First-principles data

[r²SCAN+rVV10] Ag3ZnAl2 (Pmmn): shear modulus of elasticity = 44 GPa, Young's modulus (Y) = 116 GPa
[RPBE] CrIr₇ (Fm3̄m), (111) facet, slab: large: H adsorption energy (RPBE) = -0.489 eV
[r²SCAN] BaGa₂B₂O₇ (Cmcm): crystallographic density D_x = 4.59 g cm⁻³, energy above the lowest-energy combination of other phases = -7 meV/atom, cohesion energy = 5.90 eV per atom
[HSE06] Sr₂CuFeO₃S (P4/nmm): calculated min. direct gap = 2.45 eV
[r²SCANh] Cu2CdO4 (I41/a): calculated min. direct gap = 1.43 eV, crystallographic density D_x = 6.82 g cm⁻³, energy above the lowest-energy combination of other phases = 2 meV/atom
[r²SCAN+rVV10] PaB₁₂ (Fm3̄m): crystallographic density D_x = 5.70 g cm⁻³, energy above the lowest-energy combination of other phases = -61 meV/atom, cohesion energy = 6.65 eV per atom, electronic DOS g(E_F) = 0.27 per eV per atom
[r²SCAN] rock-salt InSe (Fm-3m), (111) surface: workfunction = 3.9 eV [experimental value: InSe (R3m): work function 4.5 eV ((001) face, XPS secondary-electron cutoff)]
[HSE06] PbNb₂O₆ (Pnma): calculated E_gap = 3.6 eV
[r²SCAN] Mn₄Fe₂Ga₃ (P3̄m1): magnetization M = 2.1 μB per atom
[r²SCAN+rVV10] CsCl-type LaZn (Pm3̄m): V/N = 26 Å³ per atom [experimental value: volume 26.37 Å³/atom (diffraction)]
[r²SCAN] Ir₂MnGa (Fm3̄m), (110) facet: workfunction = 4.9 eV
[r²SCAN] In5As3Se3 (P31m), (10-11) surface: surface energy γ = 0.6 J/m2